Simulation summary

## B2 PtAl (Pm-3m)
PET-MAD-S 1.6 (machine-learned potential) results
mean atomic volume: 14.5 Å³/atom

## Ca4CdSnPb (R3m), superlattice period 1 + 1
MACE-MPA-0 (machine-learned potential) results
formation enthalpy: -0.53 eV atom⁻¹

## CoNiCuSn (Pm), 2 + 2 superlattice
PBEsol results
formation enthalpy: -0.06 eV atom⁻¹

## Ni3GaTe2, sheet, two layers, turned 180°, Te over Ga
rVV10 results
electron work function: 4.44 eV

## BaSrCaSnO (Pmm2), 2 + 2 superlattice
LDA results
remark: doubtful: it includes the strain energy of another functional's geometry
formation enthalpy: -1.74 eV atom⁻¹

## Cu3In (Pmmn)
HSE06 results
calculated bandgap energy: 0.00 eV

## Y4AgAuMg2 (P4/mmm), superlattice period 1 + 1
r2SCAN results
calculated density: 5.856 g/cm3
average nearest-neighbour interatomic distance: 3.190 angstrom
lattice parameter a: 5.226 angstrom
c-axis length: 7.364 angstrom
mean Au–neighbor distance (8 nearest neighbors): 3.183 angstrom
mean Ag–neighbor distance (8 nearest neighbors): 3.209 angstrom

## BaPd2Ga (R-3m)
SevenNet-0 (machine-learned potential) results
GH: 19.37 GPa
E_Hill: 52.22 GPa
elastic modulus C11: 95.33 GPa
elastic modulus C12: 55.03 GPa
elastic modulus C13: 35.29 GPa
elastic modulus C33: 80.48 GPa

## CsCl-type NiGa
PBEsol results
calculated density: 8.994 g/cm3
average nearest-neighbour interatomic distance: 2.488 angstrom
lattice parameter a: 2.873 angstrom
mean Ni–neighbor distance (8 nearest neighbors): 2.488 angstrom
observed: a = 2.879 Å (β, CsCl type)

## ordered Al0.5In0.5Se (Pmmn), superlattice period 2 + 2
MS-B86bl results
remark: doubtful: the gap is so narrow that the bands may be inverted
directionally averaged hole effective mass (harmonic mean): 0.155 m_0

## Li2WS3 (R-3c)
r2SCAN results
calculated density: 5.343 g/cm3
average nearest-neighbour interatomic distance: 2.457 angstrom
lattice parameter a: 6.074 angstrom
c-axis length: 17.15 angstrom
mean W–neighbor distance (6 nearest neighbors): 2.435 angstrom

## PrTiGe (P4/nmm)
PBEsol+DMFT results
largest lasting magnetic moment of any d shell in the paramagnetic regime: 0.354 μB
maximum equal-time d-shell moment: 1.651 μB
QP mass enhancement: 1.203

## NbIrCo2 (Ama2)
BEEF-vdW results
total magnetic moment per atom: 0.16 μB/atom

## V2Ru3Ir3 (R-3m), superlattice period 1 + 1
r2SCAN results
formation enthalpy: -0.35 eV atom⁻¹

## WN2 (P-6m2)
HSE06 results
calculated density: 12.47 g/cm3
average nearest-neighbour interatomic distance: 1.630 angstrom
lattice parameter a: 2.899 angstrom
c-axis length: 3.875 angstrom
mean W–neighbor distance (6 nearest neighbors): 2.080 angstrom
observed: WN2 (phase not stated): density 7.7 g/cm³ (298 K)

## rutile GeO2 (P42/mnm)
B3PW91 results
calculated bandgap energy: 4.03 eV
observed: band gap 4.68 eV (rutile, 10 K, optical absorption)